According to PBE, the (10-10) surface of RuCu [R-3m] (6.0 Å film) has a work function of 4.7 eV.
According to RPBE, a (111) film of Mg3Cd (about 13 Å thick, with Al for the outermost Cd) has a work function of 3.3 eV.
At the LDA level, the (111) fcc In surface (slab thickness = 8.3 Å) shows a work function of 4.1 eV. In the lab, In (tetragonal, In type, I4/mmm) shows a work function of 4.08 eV.
At the PBE level, the (110) surface of half-Heusler ScAuSn [F-43m] (6.9 Å film) shows a work function of 4.3 eV.
According to r2SCAN, a 2D slab of MoTe2 [P21/m] (3L) has a work function of 4.6 eV. Measurements on MoTe2 (1T' (monoclinic), P21/m) find a work function of 4.5 eV (film, UPS).
According to r2SCAN, the (110) MgIr2Si surface [Fm-3m] (slab thickness = 8.4 Å) has a work function of 4.5 eV.
According to PBEsol, the (110) Mo5As4 surface [I4/m] (slab thickness = 20.3 Å) has a work function of 4.2 eV.
According to PBE, the (100) PtPdSi2 surface [Pmn21] (slab thickness = 3.6 Å) has a work function of 4.9 eV.
According to LDA, the (100) surface of Si3CGe2 [I-4m2] (5.4 Å film) (remark: doubtful: the cell's symmetry or starting geometry may have kept it from a lower structure) has a work function of 5.2 eV.
According to r2SCAN, the (110) CoCu2Ti surface [P4mm] (slab thickness = 4.3 Å) has a work function of 4.5 eV.
According to PBEsol, the (11-20) Ca2N surface [R-3m] (slab thickness = 8.9 Å) has a work function of 2.4 eV. In experiments on Ca2N (R-3m), the work function is 2.6 eV (photoemission).
According to r2SCAN, the (100) surface of TiMoGe2Si2 [C2] (8.4 Å film) has a work function of 4.4 eV.
At the PBEsol level, the (010) ZrNiSi2 surface [Pmn21] (slab thickness = 11.3 Å) shows a work function of 3.4 eV.
At the r2SCAN level, the (001) Hf2ZrC3 surface [Immm] (slab thickness = 14.6 Å) shows a work function of 3.6 eV.
At the PBEsol level, the (100) surface of Ru3Ir [Imm2] (5.4 Å film) shows a work function of 4.7 eV.
According to PBEsol, the (010) FeB-type TiSi surface (slab thickness = 7.2 Å) has a work function of 4.0 eV.
According to PBE+D3(BJ), a 2D slab of Sn2Ge2H (remark: doubtful) has a work function of 4.3 eV.
At the r2SCAN level, the (010) MnPd4Zn surface [P21/m] (slab thickness = 8.3 Å) (remark: not the ground state) shows a work function of 4.5 eV.
At the PBEsol level, the (110) D03 TaW3 surface (slab thickness = 6.7 Å) shows a work function of 4.9 eV.
According to LDA, a 2D slab of HfZrTiSe6 [P312] (2L) has a work function of 5.6 eV.
According to PBE, Tl on the Ge site in a sheet of GeSe (5.56% Tl substitution) (remark: doubtful) has a work function of 4.4 eV.
At the PBE level, the (111) CaF2-type NiSi2 surface (slab thickness = 15.7 Å) shows a work function of 4.6 eV. In the lab, NiSi2 (Fm-3m) shows a work function of 5.03 eV.
According to r2SCAN, the (101) surface of Fe2B [I4/mcm] (4.8 Å film) has a work function of 4.3 eV. In experiments on Fe2B (I4/mcm), the work function is 3.3 eV.
According to PBEsol, the (100) surface of PbSn4 [I-4m2] (7.0 Å film) has a work function of 4.1 eV.